formula	space group	method	calculated bandgap energy [eV]	experiment
CsCu2I3	Cmcm	HSE06 hybrid DFT	3.21	-
CaLa4Si3O13	P63	r2SCAN meta-GGA	5.26	-
TlLaO3	P21/m	HSE06 hybrid DFT	2.58	-
CsCl-type potassium chloride	-	GW (G0W0 from r²SCAN)	8.31	KCl (Fm-3m): band gap = 8.7 eV